Task: estimate the revPBE result for orthorhombic Ag1 K2 S4 Ta1 (Fddd).
Answer: volume 31 Å³ per atom
Measurements on it find a volume of 27.69 Å³/atom (diffraction).

Q: What does HSE06@PBE give for ZrO2 (P42/nmc) (-1.6% uniaxial strain along [100])?
A: The calculated E_gap is 6.1 eV.
In experiments on unstrained ZrO2 (tetragonal, P42/nmc), the band gap is 5.8 eV.

Task: estimate the PBE result for W2CoPtP2 (Pmn21) (-1.5% biaxial strain in the (001) plane, other dimensions held).
Answer: average nearest-neighbor distance 2.249 Å, shortest Co nearest-neighbour distance 2.163 Å and d_max from Co to its first coordination shell 2.177 Å

Task: estimate the GLLB-SC result for orthorhombic Al1 As2 In3 P2 (Pmm2).
Answer: calculated lowest direct bandgap 1.044 eV

Q: What does r2SCAN give for orthorhombic F7 Li2 Mn1 Pt1 (Imma)?
A: The maximum local spin moment is 4.590 μ_B.

Q: What does r2SCAN give for trigonal Ag3 O9 Sb2 Ta1 (P-3m1) (on the lattice of Na3TaSb2O9)?
A: The calculated lowest direct bandgap is 2.086 eV.

Q: What does GFN1-xTB (tight binding) give for zinc-blende CuCl (F-43m)?
A: The shear modulus (VRH average) is 12.66 GPa, the E_Hill is 35.47 GPa, the C11 is 69.52 GPa, the C12 is 54.80 GPa and the C44 is 18.21 GPa.
When CuCl (F-43m) is measured, the shear modulus is 8.9 GPa, the Young's modulus is 24.8 GPa, the C11 is 47 GPa (sphalerite, 300 K), the C12 is 36.3 GPa (single crystal, 300 K) and the C44 is 13.6 GPa (nantokite).

Task: estimate the PBE result for LaScBiAlO6 (R3).
Answer: a 5.773 Å, lattice parameter c 13.92 Å, theoretical density 6.397 g/cc, average nearest-neighbor distance 2.051 Å, shortest La nearest-neighbour distance 2.331 Å and d_max from La to its first coordination shell 2.331 Å